Computed values

When Mg2HgCdSe4 (I-42m) is calculated with hybrid DFT (HSE06), the theoretical least direct gap is 1.94 eV, the theoretical band gap with spin-orbit coupling is 1.81 eV, the density is 5.07 g/cm³ and the energy above competing phases is 9 meV/atom.

When Sr3P4 (Fdd2) is calculated with hybrid DFT (HSE06), the theoretical least direct gap is 1.69 eV.

We ran Boltzmann equation in r2SCAN on Y2IrO6 (P2_1/c) and found that its share of the lattice thermal conductivity that is tunnelling between modes at 300 K by the Boltzmann equation in r2SCAN is 8.67 % and its mean width of the phonons, as a share of their frequency, in r2SCAN at 300 K is 2.7 %.

We ran Boltzmann equation in PET-MAD, on a structure that the potential relaxed and DFT didn't on calcium-ferrite-type CaCo2O4 (temperature: 300, grain: 20) and found that its mean lattice thermal conductivity in grains of 20 nm at 300 K by the Boltzmann equation in a learned potential is 9.03 W/(m K).

When the (010) Co3Ni8 surface (C2/m) is calculated with DFT (r2SCAN), the surface energy is 2.5 J/m2.

When Sr2Mn2Sb2O (P6_3/mmc) is calculated with hybrid DFT (HSE06), the theoretical least direct gap is 1.75 eV.

When Cr2Si (I4/mcm) (no spin) is calculated with DFT (r2SCAN), the volume is 12 Å³/atom.

We ran r2SCAN+rVV10 on ScInTe3 (Cmc2_1) and found that its volume is 33 Å³/atom.

We ran phonons at Γ and the response to a field (r2SCAN) on ZnIn2SnP4 (I-42m) and found that its static permittivity, as AMSET was given it is 12.8 and its polar phonon's effective energy is 41 meV.

We ran r2SCAN's bands fitted to HSE06's (with spin-orbit coupling) on In5P3S3 (Pmm2) and found that its band gap of the bands used, in HSE06 with spin-orbit coupling is 1.70 eV.

We ran Boltzmann equation in r2SCAN+U on MnO2 (I4/m) (remark: without scattering by spins) and found that its ratio of the best direction's lattice thermal conductivity to the worst's at 300 K by the Boltzmann equation in r2SCAN+U is 3.08, its lattice thermal conductivity in its worst direction at 300 K by the Boltzmann equation in r2SCAN+U is 36.41 W/(m K), its mean lattice thermal conductivity at 300 K by the Boltzmann equation in r2SCAN+U is 61.61 W/(m K) and its mean lattice thermal conductivity in r2SCAN+U at 300 K in grains of 20 nm is 12.06 W/(m K). As measured, it has a thermal conductivity of 0.65 W/(m K) (α, 300 K, n-type, hydrothermally synthesized sample).

When Ba2LaRuO6 (C2/m) is calculated with PBEsol, on the structure from r2SCAN, the electronic permittivity in PBEsol is 7.57.

We ran PBEsol, for the best-conducting or the mean polarisation on aluminium diboride (P6/mmm) (wavelength: 250, thickness: 10) and found that its energy of the lowest plasmon for the best-conducting or the mean polarisation is 2.91 eV and its photon energy at which transitions between bands give an ε2 of 1 for the best-conducting or the mean polarisation is 3.50 eV.

We ran DFT (r2SCAN) on alpha-quartz germanium(IV) oxide and found that its formation energy is -1.8 eV/atom. As measured, it has a formation enthalpy of -550 kJ/mol (298 K, thermochemical tables).

When Ba2Au17 (R-3m) is calculated with DFT (r2SCAN), the bulk modulus is 112 GPa.

We ran the Boltzmann equation for a metal (r2SCAN, scaled by Ziman's formula, with PBEsol's spin-orbit correction) on Ca3La3Pt4 (Amm2) and found that its phonon-limited resistivity at 77 K by Ziman's formula in r2SCAN, with any correction for spin-orbit coupling is 29.01 μΩ cm.

We ran an independent-particle absorption spectrum (r2SCAN+rVV10, shifted to G0W0's gap) on Mn2In2O7 (Fd-3m) (gap: G0W0, wavelength: 589, thickness: 30) and found that its theoretical height of the onset of absorption above the band gap is 1.22 eV, its refractive index at 589 nm is 2.66 and its birefringence at 589 nm is 0.000.

We ran Meep, on r2SCAN with the gap of HSE06 on Sr8Bi4OF2 (I4/mmm) and found that its wire grid's extinction ratio at 248 nm is 24.5 dB and its wire grid's transmittance at 248 nm is 44 %.

We ran r2SCAN+rVV10 on the (102) HgGeSe surface (P2_1/m) and found that its surface energy is 0.4 J/m2.

When IrVO5 (C2/c) is calculated with Meep, on r2SCAN+U, the wire-grid extinction ratio at 248 nm is 24.6 dB and the wire-grid transmittance at 248 nm is 47 %.

When La2Cd6Sn3 (P-62m) is calculated with DFT (r2SCAN), the formation energy is -0.4 eV/atom.

When Ti2Ge (P6_3/mmc) is calculated with r2SCAN+rVV10, the density is 6.01 g/cm³, the energy above competing phases is 59 meV/atom, the cohesive energy is 5.26 eV/atom and the states at Fermi level is 0.09 per eV per atom.

When ThTaC2 (Pnma) is calculated with Eliashberg theory (on r2SCAN's linear response, with PBEsol's spin-orbit correction), the product of λ and the phonons' mean square energy in r2SCAN, with any correction for spin-orbit coupling is 817 meV² and the logarithmic mean energy of the phonons that couple in r2SCAN, with any correction for spin-orbit coupling is 28.3 meV.

When Mg2CdO3 (Immm) is calculated with hybrid DFT (HSE06), the volume is 11 Å³/atom.